Task: estimate the rVV10 result for BiIn2SbTe6 (Pm).
Answer: formation energy per atom -0.20 eV/atom

Q: What does r2SCAN+SOC give for W4C3Si (P63/mmc)?
A: The formation energy per atom is 0.24 eV/atom.

Task: estimate the PBEsol result for MnNiSe3 (R-3).
Answer: formation energy per atom -0.36 eV/atom

Task: estimate the SevenNet-0+D3(BJ) (machine-learned potential) result for SrCa2In4O9 (R32).
Answer: formation energy per atom -2.15 eV/atom

Q: What does HSE06 give for RhPt2Al3 (P4/mmm) (remark: doubtful: it includes the strain energy of another functional's geometry)?
A: The formation energy per atom is -1.17 eV/atom.

Q: What does r2SCAN+rVV10 give for Hf2ZrSnSe7S (Cm)?
A: The formation energy per atom is -1.27 eV/atom.

Q: What does PBEsol give for Y2CrFe3Co2C2 (Fmmm)?
A: The formation energy per atom is -0.06 eV/atom.

Task: estimate the PBEsol result for TaRh8 (I4/mmm).
Answer: formation energy per atom -0.25 eV/atom

Task: estimate the r2SCAN+SOC result for CaSb (R3m) (remark: doubtful: it includes the strain energy of another functional's geometry).
Answer: formation energy per atom -1.02 eV/atom

Q: What does PET-OMAD-S+D3(BJ) (machine-learned potential) give for BiAs3S6 (P21/m)?
A: The formation energy per atom is -0.31 eV/atom.

Task: estimate the PBEsol result for CuHgInTe3 (Cm).
Answer: formation energy per atom -0.19 eV/atom

Task: estimate the PBEsol result for ZrIn2 (I41/amd).
Answer: formation energy per atom -0.36 eV/atom
When it is measured, the formation enthalpy is -114.6 kJ/mol, or -0.3959 eV/atom (298 K, drop solution calorimetry in liquid aluminium).